Computed values

Cu2MnF8 (P21/c, monoclinic) by PBE+U => total magnetic moment per atom 0.5 μ_B/atom
FeWS3Se (P3m1, trigonal), 1 GPa by LDA => total magnetic moment per atom 0.3 μ_B/atom
LaCrGe3 (P63/mmc, hexagonal), -3% [11-20] uniaxial strain by PBE => total magnetic moment per atom 0.3 μ_B/atom [experiment: unstrained LaCrGe3 (hexagonal, P63/mmc): saturation moment per atom = 0.25 μB]
VHfSSe3 (P3m1), spins alternating (10-10) planes by PBE+D3(BJ) => total magnetic moment per atom 0.0 μ_B/atom